First-principles data

DFT (PBEsol) run on Rb₂K₃NaO₂Te (Pmm2) finished: Debye temperature (elastic) = 185.5 K
r2SCAN+D3(BJ) run on Zr₃S₅Te (P3m1) (remark: without LO-TO splitting) finished: top zone-centre optical mode = 342 cm⁻¹
DFT (PBEsol) run on RbLiGa2S4 (I-4), +1% biaxial strain in the (100) plane (remark: without LO-TO splitting) finished: top zone-centre optical mode = 359 cm⁻¹
DFT (PBEsol) run on Cs2SnF3Br (I4mm) finished: average high-frequency dielectric constant = 2.840, directionally averaged long-wavelength refractive index = 1.685, ne − no = -0.084
DFT (r2SCAN) run on AgAuPbO₂ (C2/c) finished: heat of formation = -0.61 eV/atom
hybrid DFT (HSE06) run on AuAg₄In (P3m1) finished: calculated band gap = 0.00 eV
DFT (PBEsol) run on NaMgBiO4 (I-4), at 20 GPa finished: atomic volume = 11.1 Å^3/atom
MACE-MPA-0 (machine-learned potential) run on MAX-phase Mo₂GaC, +2% (0001) biaxial strain finished: E_strain = 7.744 meV/atom, mean in-plane stress (negative in compression) = 4.505 GPa
DFT (PBEsol) run on Cu₂CdSnTe₄ (I4̄2m) finished: heat of formation = -0.17 eV/atom
vdW-DF-C09 run on AuBiW₂O₈ (P1̄) finished: heat of formation = -1.81 eV/atom
DFT (PBEsol) run on RbKAuAs (Ama2) (remark: doubtful) finished: static dielectric constant ε0 = 13.1
hybrid DFT (HSE06) run on In₂GaAlP₃Sb (Cm), -2% (001) biaxial strain (remark: without LO-TO splitting) finished: top zone-centre optical mode = 401 cm⁻¹
DFT-LDA run on MgCdSe₂ (P4̄m2) finished: MgSe–CdSe mixing energy (F4̄3m endmembers as reference) = 1.734 meV/atom
DFT (PBEsol) run on BaLaCu2Zn2 (P-3m1) finished: atomic volume = 22.9 Å^3/atom
DFT (r2SCAN) run on Sn₂Y₂Cu₂As₃P (Cm) (remark: without LO-TO splitting) finished: top zone-centre optical mode = 247 cm⁻¹
LAK run on zinc-blende InSb (F-43m), -1% uniaxial strain along [110] finished: atomic volume = 37.4 Å^3/atom [measured: unstrained InSb (F-43m): volume = 33.98 Å³/atom (diffraction)]
DFT-LDA run on Ag₃PdNi (P2/m), pressurized to 16 GPa finished: magnetic moment per atom = 0.00 μB/atom
DFT (r2SCAN) run on TaRuCo (P6₃/mmc), pressurized to 9 GPa finished: lowest zone-center optical phonon frequency (negative if imaginary) = 96.79 cm⁻¹
DFT (PBEsol) run on La₄Au₃Ge (Pmm2) finished: heat of formation = -0.78 eV/atom
rVV10 run on Mo₃S₂Te₄ (P3m1) (remark: without LO-TO splitting) finished: top zone-centre optical mode = 322 cm⁻¹
PET-MAD-S 1.6 (machine-learned potential) run on Mo4B2SnGe (P-6m2) finished: lowest zone-center optical phonon frequency (negative if imaginary) = 88.82 cm⁻¹
r2SCAN+D3(BJ) run on CaC₄O₄ (I4₁/amd) finished: atomic volume = 13.4 Å^3/atom
WC run on Mg2Rh3In (Cmmm) finished: calculated band gap = 0.00 eV
WC run on AgInSTe (Cc) finished: calculated min. direct gap = 0.146 eV